DFT (PBEsol) run on Sc₃AlO₆ (space group R3) finished: ΔE_f = -3.44 eV atom⁻¹
DFT-LDA run on ScInS₃ (space group Cm) (remark: doubtful: it includes the strain energy of another functional's geometry) finished: ΔE_f = -1.28 eV atom⁻¹
PBE+D3(BJ) run on Ta₂ReMoS₈ (space group Cm) (remark: doubtful) finished: DOS near E_F (about ±0.4 eV) = 0.239 states/eV per atom
DFT (PBEsol) run on In₂AlN₃ (space group Cmc2₁), neutral Alᵢ, 36-atom cell finished: maximum host-atom displacement = 1.071 Å
DFT-LDA run on ordered Mg₀.₇₅Cd₀.₂₅ (space group Pm-3m) finished: a-axis length = 4.338 Å, ρ_calc = 3.770 g/cm^3, mean distance to the closest neighbouring atom = 3.067 Å, minimum distance between any two atoms = 3.067 Å
DFT-LDA run on zinc-blende FeN (space group F-43m) finished: volume = 8.9 Å^3/atom; vs experiment: volume = 9.99 Å³/atom (diffraction)
DFT (PBE) run on Ga3AsSb2 (space group P3m1), (11-20) surface, 8.5 Å film finished: ionization energy = 4.54 eV
DFT (PBE) run on Ni3CuSn2 (space group P-6m2) finished: a-axis length = 4.323 Å, lattice parameter c = 5.363 Å, ρ_calc = 9.127 g/cm^3, mean distance to the closest neighbouring atom = 2.555 Å, minimum distance between any two atoms = 2.496 Å
PET-OMat-S+D3(BJ) (machine-learned potential) run on ScSbSeTe₂ (space group R3m) finished: compression modulus = 36 GPa
DFT (PBEsol) run on Ba₂ZrTiO₆ (space group P4mm), neutral Vac_O (next to 1 Ti), 30-atom cell (remark: doubtful: the moment doesn't fit the electron count, so bands are partly filled on this k-mesh) finished: total spin moment m_s of the cell = 1.538 μB, maximum spin magnetic moment on a single atom = 0.230 μB
DFT (PBEsol) run on CoZnAsBr (space group R3m), (11-20) surface plane, 5.3 Å film finished: workfunction = 4.77 eV
SevenNet-l3i5 (machine-learned potential) run on CdPbSn2Cl8, sheet finished: mixing energy relative to isostructural PbSnCl₄ and CdSnCl₄ sheets = 1.522 meV/atom
DFT (PBEsol) run on SnSiO4 (space group C2221), (110) surface, 15.4 Å film finished: E_surf = 0.50 J/m²
r2SCAN meta-GGA run on In₈AsPSb₆ (space group Imm2) finished: ΔE_f = -0.25 eV atom⁻¹
DFT (PBE) run on Mg₂SnSiN₄ (space group I-4), (100) surface plane, 4.7 Å film finished: ionization energy = 4.38 eV
DFT (PBE) run on ordered Sc₀.₇₅Al₀.₂₅N (space group R-3m), (11-20) surface plane, 6.3 Å film finished: calculated E_gap = 1.18 eV